First-principles data

Within DFT-HSE06, ZnGaAsS (R3m) (temperature: 300) is found to have a lattice thermal conductivity in its best direction at 300 K by the Boltzmann equation in HSE06 of 20.05 W/(m K), a mean lattice thermal conductivity with one isotope of each element at 300 K by the Boltzmann equation in HSE06 of 20.46 W/(m K), a share of the heat-carrying phonons' scattering that is by four-phonon collisions at 300 K by the Boltzmann equation in HSE06 of 9.6 %, a free path beyond which half of the heat is carried at 300 K by the Boltzmann equation in HSE06 of 197.6 nm, a lattice thermal conductivity along a at 300 K by the Boltzmann equation in HSE06 of 20.05 W/(m K) and a lattice thermal conductivity along b at 300 K by the Boltzmann equation in HSE06 of 20.05 W/(m K).
Experimentally, Cu2O (Pn-3m) has a thermal conductivity of 5 W/(m K) (300 K). cuprite cuprous oxide (temperature: 300) was studied in DFT-HSE06, where its lattice thermal conductivity in its best direction at 300 K by the Boltzmann equation in HSE06 equals 8.06 W/(m K), its mean lattice thermal conductivity with one isotope of each element at 300 K by the Boltzmann equation in HSE06 equals 8.19 W/(m K), its share of the heat-carrying phonons' scattering that is by four-phonon collisions at 300 K by the Boltzmann equation in HSE06 equals 22.8 %, its free path beyond which half of the heat is carried at 300 K by the Boltzmann equation in HSE06 equals 12.9 nm, its lattice thermal conductivity along a at 300 K by the Boltzmann equation in HSE06 equals 8.06 W/(m K) and its lattice thermal conductivity along b at 300 K by the Boltzmann equation in HSE06 equals 8.06 W/(m K).
Ca3(BO3)P (P63/mmc) was studied in DFT-HSE06, where its lattice thermal conductivity in its best direction at 300 K by the Boltzmann equation in HSE06 equals 3.37 W/(m K).
AgZnGaS3 (Cm) was studied in DFT-HSE06, where its lattice thermal conductivity in its best direction at 300 K by the Boltzmann equation in HSE06 equals 4.42 W/(m K).
Within DFT-HSE06, yttrium oxytelluride (C2/c) (temperature: 300) is found to have a lattice thermal conductivity in its best direction at 300 K by the Boltzmann equation in HSE06 of 6.79 W/(m K), a mean lattice thermal conductivity with one isotope of each element at 300 K by the Boltzmann equation in HSE06 of 5.18 W/(m K), a share of the heat-carrying phonons' scattering that is by four-phonon collisions at 300 K by the Boltzmann equation in HSE06 of 7.3 %, a free path beyond which half of the heat is carried at 300 K by the Boltzmann equation in HSE06 of 8.6 nm, a lattice thermal conductivity along a at 300 K by the Boltzmann equation in HSE06 of 2.84 W/(m K) and a lattice thermal conductivity along b at 300 K by the Boltzmann equation in HSE06 of 6.79 W/(m K).
Within DFT-HSE06, Cu3MgFe2O8 (C2/m) (temperature: 300) (remark: without scattering by spins) is found to have a lattice thermal conductivity in its best direction at 300 K by the Boltzmann equation in HSE06 of 27.32 W/(m K), a mean lattice thermal conductivity with one isotope of each element at 300 K by the Boltzmann equation in HSE06 of 24.85 W/(m K), a lattice thermal conductivity along a at 300 K by the Boltzmann equation in HSE06 of 22.32 W/(m K), a lattice thermal conductivity along b at 300 K by the Boltzmann equation in HSE06 of 27.32 W/(m K) and a lattice thermal conductivity along c at 300 K by the Boltzmann equation in HSE06 of 24.99 W/(m K).
Within DFT-HSE06, cadmium tetraphosphide (P2₁/c) is found to have a lattice thermal conductivity in its best direction at 300 K by the Boltzmann equation in HSE06 of 1.31 W/(m K).
In experiments on Cu3NbS4 (P-43m), the thermal conductivity is 2.71 W/(m K) (polycrystal, 323 K, laser flash). Within DFT-HSE06, sulvanite copper niobium sulfide (temperature: 300) is found to have a lattice thermal conductivity in its best direction at 300 K by the Boltzmann equation in HSE06 of 3.90 W/(m K), a mean lattice thermal conductivity with one isotope of each element at 300 K by the Boltzmann equation in HSE06 of 3.92 W/(m K), a share of the heat-carrying phonons' scattering that is by four-phonon collisions at 300 K by the Boltzmann equation in HSE06 of 9.6 %, a free path beyond which half of the heat is carried at 300 K by the Boltzmann equation in HSE06 of 61.0 nm, a lattice thermal conductivity along a at 300 K by the Boltzmann equation in HSE06 of 3.90 W/(m K) and a lattice thermal conductivity along b at 300 K by the Boltzmann equation in HSE06 of 3.90 W/(m K).
FeSi-type ruthenium monosilicide (P2₁3) was studied in DFT-HSE06, where its lattice thermal conductivity in its best direction at 300 K by the Boltzmann equation in HSE06 equals 19.63 W/(m K).
K₄BeP₂ (R3̄m) (temperature: 300) was studied in HSE06+D3, where its lattice thermal conductivity in its best direction at 300 K by the Boltzmann equation in HSE06 equals 2.18 W/(m K), its mean lattice thermal conductivity with one isotope of each element at 300 K by the Boltzmann equation in HSE06 equals 2.08 W/(m K), its share of the heat-carrying phonons' scattering that is by four-phonon collisions at 300 K by the Boltzmann equation in HSE06 equals 10.8 %, its free path beyond which half of the heat is carried at 300 K by the Boltzmann equation in HSE06 equals 16.4 nm, its lattice thermal conductivity along a at 300 K by the Boltzmann equation in HSE06 equals 2.18 W/(m K) and its lattice thermal conductivity along b at 300 K by the Boltzmann equation in HSE06 equals 2.18 W/(m K).
Within DFT-HSE06, dolomite-type CaSn(BO₃)₂ is found to have a lattice thermal conductivity in its best direction at 300 K by the Boltzmann equation in HSE06 of 12.63 W/(m K).
copper selenophosphate (I4̄2m) (temperature: 300) was studied in DFT-HSE06, where its lattice thermal conductivity in its best direction at 300 K by the Boltzmann equation in HSE06 equals 2.55 W/(m K), its mean lattice thermal conductivity with one isotope of each element at 300 K by the Boltzmann equation in HSE06 equals 2.41 W/(m K), its share of the heat-carrying phonons' scattering that is by four-phonon collisions at 300 K by the Boltzmann equation in HSE06 equals 15.0 %, its free path beyond which half of the heat is carried at 300 K by the Boltzmann equation in HSE06 equals 78.3 nm, its lattice thermal conductivity along a at 300 K by the Boltzmann equation in HSE06 equals 2.33 W/(m K) and its lattice thermal conductivity along b at 300 K by the Boltzmann equation in HSE06 equals 2.33 W/(m K).
AgCuHgSiS₄ (I4̄) (temperature: 300) was studied in DFT-HSE06, where its lattice thermal conductivity in its best direction at 300 K by the Boltzmann equation in HSE06 equals 1.27 W/(m K), its mean lattice thermal conductivity with one isotope of each element at 300 K by the Boltzmann equation in HSE06 equals 1.12 W/(m K), its share of the heat-carrying phonons' scattering that is by four-phonon collisions at 300 K by the Boltzmann equation in HSE06 equals 26.6 %, its free path beyond which half of the heat is carried at 300 K by the Boltzmann equation in HSE06 equals 52.5 nm, its lattice thermal conductivity along a at 300 K by the Boltzmann equation in HSE06 equals 1.27 W/(m K) and its lattice thermal conductivity along b at 300 K by the Boltzmann equation in HSE06 equals 1.27 W/(m K).
When AgIn5Te8 (P-42m) is measured, the thermal conductivity is 1.08 W/(m K) (polycrystal, 295 K, laser flash). AgIn₅Te₈ (P4̄2m) (temperature: 300) was studied in DFT-HSE06, where its lattice thermal conductivity in its best direction at 300 K by the Boltzmann equation in HSE06 equals 2.47 W/(m K), its mean lattice thermal conductivity with one isotope of each element at 300 K by the Boltzmann equation in HSE06 equals 2.09 W/(m K), its share of the heat-carrying phonons' scattering that is by four-phonon collisions at 300 K by the Boltzmann equation in HSE06 equals 16.5 %, its free path beyond which half of the heat is carried at 300 K by the Boltzmann equation in HSE06 equals 57.2 nm, its lattice thermal conductivity along a at 300 K by the Boltzmann equation in HSE06 equals 2.47 W/(m K) and its lattice thermal conductivity along b at 300 K by the Boltzmann equation in HSE06 equals 2.47 W/(m K).
Within DFT-HSE06, baddeleyite-type niobium oxynitride (P2₁/c) (temperature: 300) is found to have a lattice thermal conductivity in its best direction at 300 K by the Boltzmann equation in HSE06 of 21.22 W/(m K), a mean lattice thermal conductivity with one isotope of each element at 300 K by the Boltzmann equation in HSE06 of 20.58 W/(m K), a share of the heat-carrying phonons' scattering that is by four-phonon collisions at 300 K by the Boltzmann equation in HSE06 of 2.4 %, a free path beyond which half of the heat is carried at 300 K by the Boltzmann equation in HSE06 of 53.3 nm, a lattice thermal conductivity along a at 300 K by the Boltzmann equation in HSE06 of 20.08 W/(m K) and a lattice thermal conductivity along b at 300 K by the Boltzmann equation in HSE06 of 21.22 W/(m K).
Within DFT-HSE06, La₄O₄S₃ (Amm2) is found to have a lattice thermal conductivity in its best direction at 300 K by the Boltzmann equation in HSE06 of 7.31 W/(m K).
Within DFT-HSE06, ordered Sr₀.₂₅Ca₀.₇₅O (Pm3̄m) (temperature: 300) is found to have a lattice thermal conductivity in its best direction at 300 K by the Boltzmann equation in HSE06 of 10.50 W/(m K), a mean lattice thermal conductivity with one isotope of each element at 300 K by the Boltzmann equation in HSE06 of 10.57 W/(m K), a share of the heat-carrying phonons' scattering that is by four-phonon collisions at 300 K by the Boltzmann equation in HSE06 of 9.6 %, a free path beyond which half of the heat is carried at 300 K by the Boltzmann equation in HSE06 of 59.0 nm, a lattice thermal conductivity along a at 300 K by the Boltzmann equation in HSE06 of 10.50 W/(m K) and a lattice thermal conductivity along b at 300 K by the Boltzmann equation in HSE06 of 10.50 W/(m K).
Within DFT-HSE06, defect chalcopyrite zinc aluminum telluride (temperature: 300) is found to have a lattice thermal conductivity in its best direction at 300 K by the Boltzmann equation in HSE06 of 6.34 W/(m K), a mean lattice thermal conductivity with one isotope of each element at 300 K by the Boltzmann equation in HSE06 of 5.98 W/(m K), a share of the heat-carrying phonons' scattering that is by four-phonon collisions at 300 K by the Boltzmann equation in HSE06 of 8.6 %, a free path beyond which half of the heat is carried at 300 K by the Boltzmann equation in HSE06 of 102.0 nm, a lattice thermal conductivity along a at 300 K by the Boltzmann equation in HSE06 of 5.57 W/(m K) and a lattice thermal conductivity along b at 300 K by the Boltzmann equation in HSE06 of 5.57 W/(m K).
Within DFT-HSE06, YAlO3 (Pnma) is found to have a lattice thermal conductivity in its best direction at 300 K by the Boltzmann equation in HSE06 of 11.88 W/(m K).
Within DFT-HSE06, CBTSe (Ama2) is found to have a lattice thermal conductivity in its best direction at 300 K by the Boltzmann equation in HSE06 of 1.30 W/(m K).
MgZn4Se5 (P3m1) was studied in DFT-HSE06, where its lattice thermal conductivity in its best direction at 300 K by the Boltzmann equation in HSE06 equals 13.47 W/(m K).
CuAl₃As₂Se₂ (P4̄m2) (temperature: 300) was studied in DFT-HSE06, where its lattice thermal conductivity in its best direction at 300 K by the Boltzmann equation in HSE06 equals 11.56 W/(m K), its mean lattice thermal conductivity with one isotope of each element at 300 K by the Boltzmann equation in HSE06 equals 9.58 W/(m K), its share of the heat-carrying phonons' scattering that is by four-phonon collisions at 300 K by the Boltzmann equation in HSE06 equals 14.0 %, its free path beyond which half of the heat is carried at 300 K by the Boltzmann equation in HSE06 equals 103.7 nm, its lattice thermal conductivity along a at 300 K by the Boltzmann equation in HSE06 equals 11.56 W/(m K) and its lattice thermal conductivity along b at 300 K by the Boltzmann equation in HSE06 equals 11.56 W/(m K).
Within DFT-HSE06, CeCdV2O8 (I-4m2) (temperature: 300) is found to have a lattice thermal conductivity in its best direction at 300 K by the Boltzmann equation in HSE06 of 3.00 W/(m K), a mean lattice thermal conductivity with one isotope of each element at 300 K by the Boltzmann equation in HSE06 of 2.78 W/(m K), a share of the heat-carrying phonons' scattering that is by four-phonon collisions at 300 K by the Boltzmann equation in HSE06 of 15.4 %, a free path beyond which half of the heat is carried at 300 K by the Boltzmann equation in HSE06 of 8.0 nm, a lattice thermal conductivity along a at 300 K by the Boltzmann equation in HSE06 of 2.67 W/(m K) and a lattice thermal conductivity along b at 300 K by the Boltzmann equation in HSE06 of 2.67 W/(m K).
Within DFT-HSE06, Cd4SeS3 (R3m) is found to have a lattice thermal conductivity in its best direction at 300 K by the Boltzmann equation in HSE06 of 10.19 W/(m K).
stannite Cu2ZnSiTe4 (I-42m) (temperature: 300) was studied in DFT-HSE06, where its lattice thermal conductivity in its best direction at 300 K by the Boltzmann equation in HSE06 equals 7.77 W/(m K), its mean lattice thermal conductivity with one isotope of each element at 300 K by the Boltzmann equation in HSE06 equals 7.39 W/(m K), its share of the heat-carrying phonons' scattering that is by four-phonon collisions at 300 K by the Boltzmann equation in HSE06 equals 15.0 %, its free path beyond which half of the heat is carried at 300 K by the Boltzmann equation in HSE06 equals 130.0 nm, its lattice thermal conductivity along a at 300 K by the Boltzmann equation in HSE06 equals 7.77 W/(m K) and its lattice thermal conductivity along b at 300 K by the Boltzmann equation in HSE06 equals 7.77 W/(m K).
Within DFT-HSE06, Mg₂ZnS₃ (Cc) is found to have a lattice thermal conductivity in its best direction at 300 K by the Boltzmann equation in HSE06 of 13.94 W/(m K).
Hg₃SeS₂ (Cc) (temperature: 300) was studied in DFT-HSE06 (remark: k-mesh untested), where its lattice thermal conductivity in its best direction at 300 K by the Boltzmann equation in HSE06 equals 0.73 W/(m K), its mean lattice thermal conductivity with one isotope of each element at 300 K by the Boltzmann equation in HSE06 equals 0.71 W/(m K), its lattice thermal conductivity along a at 300 K by the Boltzmann equation in HSE06 equals 0.71 W/(m K), its lattice thermal conductivity along b at 300 K by the Boltzmann equation in HSE06 equals 0.70 W/(m K) and its lattice thermal conductivity along c at 300 K by the Boltzmann equation in HSE06 equals 0.72 W/(m K).
triphylite (lithium iron phosphate) (temperature: 300) was studied in DFT-HSE06 (remark: without scattering by spins), where its lattice thermal conductivity in its best direction at 300 K by the Boltzmann equation in HSE06 equals 3.37 W/(m K), its mean lattice thermal conductivity with one isotope of each element at 300 K by the Boltzmann equation in HSE06 equals 2.58 W/(m K), its lattice thermal conductivity along a at 300 K by the Boltzmann equation in HSE06 equals 1.81 W/(m K), its lattice thermal conductivity along b at 300 K by the Boltzmann equation in HSE06 equals 3.37 W/(m K) and its lattice thermal conductivity along c at 300 K by the Boltzmann equation in HSE06 equals 2.52 W/(m K).
Within DFT-HSE06, Sr₃Sc₄O₉ (R3) (temperature: 300) is found to have a lattice thermal conductivity in its best direction at 300 K by the Boltzmann equation in HSE06 of 2.78 W/(m K), a mean lattice thermal conductivity with one isotope of each element at 300 K by the Boltzmann equation in HSE06 of 2.40 W/(m K), a share of the heat-carrying phonons' scattering that is by four-phonon collisions at 300 K by the Boltzmann equation in HSE06 of 10.6 %, a free path beyond which half of the heat is carried at 300 K by the Boltzmann equation in HSE06 of 17.8 nm, a lattice thermal conductivity along a at 300 K by the Boltzmann equation in HSE06 of 2.21 W/(m K) and a lattice thermal conductivity along b at 300 K by the Boltzmann equation in HSE06 of 2.21 W/(m K).
Within DFT-HSE06, chalcopyrite MgSnAs₂ (I4̄2d) (temperature: 300) is found to have a lattice thermal conductivity in its best direction at 300 K by the Boltzmann equation in HSE06 of 14.54 W/(m K), a mean lattice thermal conductivity with one isotope of each element at 300 K by the Boltzmann equation in HSE06 of 14.23 W/(m K), a share of the heat-carrying phonons' scattering that is by four-phonon collisions at 300 K by the Boltzmann equation in HSE06 of 9.8 %, a free path beyond which half of the heat is carried at 300 K by the Boltzmann equation in HSE06 of 296.7 nm, a lattice thermal conductivity along a at 300 K by the Boltzmann equation in HSE06 of 13.66 W/(m K) and a lattice thermal conductivity along b at 300 K by the Boltzmann equation in HSE06 of 13.66 W/(m K).
Within DFT-HSE06, Dy₂O₂(CO₃) (Cmcm) is found to have a lattice thermal conductivity in its best direction at 300 K by the Boltzmann equation in HSE06 of 3.35 W/(m K).
CuCdAlTe₃ (C222) (temperature: 300) was studied in DFT-HSE06, where its lattice thermal conductivity in its best direction at 300 K by the Boltzmann equation in HSE06 equals 4.74 W/(m K), its mean lattice thermal conductivity with one isotope of each element at 300 K by the Boltzmann equation in HSE06 equals 4.46 W/(m K), its share of the heat-carrying phonons' scattering that is by four-phonon collisions at 300 K by the Boltzmann equation in HSE06 equals 16.0 %, its free path beyond which half of the heat is carried at 300 K by the Boltzmann equation in HSE06 equals 136.0 nm, its lattice thermal conductivity along a at 300 K by the Boltzmann equation in HSE06 equals 3.82 W/(m K) and its lattice thermal conductivity along b at 300 K by the Boltzmann equation in HSE06 equals 4.74 W/(m K).